SiGe [R-3m]
functional: GFN1-xTB (tight binding)
V/N: 23.0 Å3/atom

cubic perovskite KTaO₃
functional: PET-OMAD-S (machine-learned potential)
V/N: 12.7 Å3/atom
lab value: volume 12.69 Å³/atom (298 K, diffraction)